At the DFT (PBE) level, GeO4Ti (space group Cmmm) shows a formation energy per atom of -2.32 eV per atom.

According to DFT (PBEsol), the (001) surface of Ni3Al4 (space group C2/m) (4.5 Å film) has a surface formation energy of 1.64 J m-2.

At the PET-MAD-S 1.6 (machine-learned potential) level, the AlAsInSb(11-20) surface (space group R3m) (6.5 Å film) shows a surface formation energy of 0.54 J m-2.

According to DFT (PBEsol), the point defect V_Sr[0] in CuPSr (space group P6_3/mmc) (24-atom cell, from the pure elements) has a formation energy of 3.47 eV.

At the DFT (PBE) level, the point defect Pd_Cu in CuIInP (space group I2_12_12_1) (12.5% Pd) shows an a-axis length of 5.835 Å, a lattice parameter b of 6.120 Å, a unit-cell parameter c of 12.63 Å, an avg. dopant–NN distance (2 neighbors) of 2.291 Å and a ΔV/V (per-atom volumes) of 0.278 %.

At the DFT (PBE) level, the point defect Si_Sb (site 1 of 2) in Al6AsPSb4 (space group P2) (1 in 8) shows an a-axis length of 5.955 Å, a lattice parameter b of 5.955 Å, a unit-cell parameter c of 9.527 Å, an avg. dopant–NN distance (4 neighbors) of 2.452 Å and a ΔV/V (per-atom volumes) of -2.208 %.

According to HSEsol, Ge4SSe3 (space group Pm) has a calculated width of the largest electronic gap close to E_F of 1.460 eV and a calculated ε(lowest unoccupied) − ε(highest occupied) of 1.460 eV. In experiments on GeS0.25Se0.75 (alloy, Pnma), the band gap is 1.27 eV (nanostructure, diffuse reflectance).

According to rSCAN, the point defect N_C (next to 4 Si) in C3Si2Ti (space group P6_3mc) (16.7% N) (remark: doubtful) has a calculated width of the largest electronic gap close to E_F of 0.591 eV.

At the DFT (PBE) level, In17RuP12As6 (space group Cm) (remark: doubtful) shows a largest atomic spin magnetic moment of 0.100 Bohr magnetons.

At the DFT (PBEsol) level, Se substituting for I in CsICl2 (space group R-3m) (1 in 8) shows a net spin magnetization integrated over the cell of 1 Bohr magnetons and a largest atomic spin magnetic moment of 0.302 Bohr magnetons.

At the optB88-vdW level, nickeline (AsNi) (space group P6_3/mmc) (remark: doubtful) shows a mean carrier speed at the Fermi energy of 5.399 10⁵ m/s.

According to DFT (PBE), the Ag2AlSc(110) surface (space group Fm-3m) (9.2 Å film) (remark: doubtful: it includes the strain energy of another functional's geometry) has a surface formation energy of 1.28 J m-2.

According to DFT-LDA, YScAlN3 (space group P3m1) has a formation energy per atom of -1.85 eV per atom.

At the r2SCAN meta-GGA level, GeSi (space group Cmc2_1) (remark: doubtful) shows an alloy formation energy referenced to the P63/mmc phases of silicon and germanium of 14.69 meV per atom.

According to DFT (PBE), GaInS3 (space group R32) has a calculated energy gap of 0.47 eV. In the lab, GaInS3 (P61) shows a band gap of 2.73 eV (imaging spectroscopic ellipsometry).

At the r2SCAN meta-GGA level, Zr substituting for W in WMoN2 (space group Pmm2) (1 in 8) shows a density of states within about 0.4 eV of the Fermi energy of 0.493 states/eV per atom.